DFT results

PBEsol run on LiLaTe2 (P3m1, No. 156) finished: volume = 33 Å³/atom
r2SCAN run on Sn3NO4F3 (R3, No. 146), at 10 GPa finished: volume = 13 Å³/atom
SevenNet-l3i5 (machine-learned potential) run on MnP-type NiSi, under uniaxial strain of -2% in the [100] direction finished: volume = 12 Å³/atom [experiment: unstrained NiSi (Pnma): volume 12.09 Å³/atom (diffraction)]
rMS-RPBEl run on LaLi5F8 (I-4m2, No. 119) finished: volume = 12 Å³/atom
HSE06 run on CaRuGa2 (P4/mmm) finished: volume = 18 Å³/atom
r2SCAN run on ordered Mg0.75Cd0.125Zn0.125O (P4/mmm, No. 123) finished: volume = 10 Å³/atom
HSE06 run on Mg2PtZn3 (R-3m, No. 166) finished: volume = 16 Å³/atom
PET-MAD-S 1.6 (machine-learned potential) run on Fr2PdH6 (Fm-3m, No. 225) finished: volume = 24 Å³/atom